Calculated properties

compound, space group, case, theory, result, experimental value
alpha-CsSnI3, Pm-3m, +2% uniaxial strain along [001], hybrid DFT (HSE06), computed band gap 0.8 eV, -
In2BrI, Cm, -, LAK, computed smallest direct gap 1.100 eV, -
CaCu5-type LaCo5, P6/mmm, +1.6% biaxial strain in the (11-20) plane, PET-OMat-S (machine-learned potential), volume 15 Å³ per atom, unstrained LaCo5 (P6/mmm): volume 14.96 Å³/atom (diffraction)
hafnium germanate, "Cmmm, #65", -, MS2, computed smallest direct gap 1.756 eV, -
LiPO2, R-3m, -, MACE-MPA-0 (machine-learned potential), elastic constant C44 19.96 GPa; Poisson's ratio (Hill average) 0.362; longitudinal speed of sound in a polycrystal 5.976 km/s; transverse speed of sound in a polycrystal 2.780 km/s; elastic Debye temperature 437.2 K, -
ordered PbS0.5Se0.5, "P2/m, #10", (010) in-plane biaxial strain of +1%, DFT (r2SCAN), computed smallest direct gap 0.557 eV, "unstrained PbS0.5Se0.5 (alloy, Fm-3m): band gap 0.33 eV (300 K)"
C15 Laves phase TaV2, -, under uniaxial strain of +2% in the [001] direction, DFT-LDA, "density of states within about 0.2 eV of the Fermi level 1.345 states/eV per atom; energy relative to the unstrained cell 2.198 meV/atom; uniaxial stress, positive in tension 2.761 GPa", -
gamma-titanium monohydride, "P42/mmc, #131", (001) in-plane biaxial strain of +1.2%, DFT (r2SCAN), strain normal to the (001) plane -1.103 %, -
indium nitride, -, -, DFT (PBE), volume 16 Å³ per atom, volume 15.39 Å³/atom (diffraction)
Hf2 Na1 O6 Sc1, "Pmm2, #25", at 3 gigapascals, DFT (PBEsol), change in volume -2.043 %, -
Nb2 O8 V1 W1, "Pmmm, #47", -, DFT (r2SCAN), net moment 0.2 μB per atom, -
As1 Ga1 Se2 Te1, "R3m, #160", -, vdW-DF-C09, density of states within about 0.2 eV of the Fermi level 0.147 states/eV per atom, -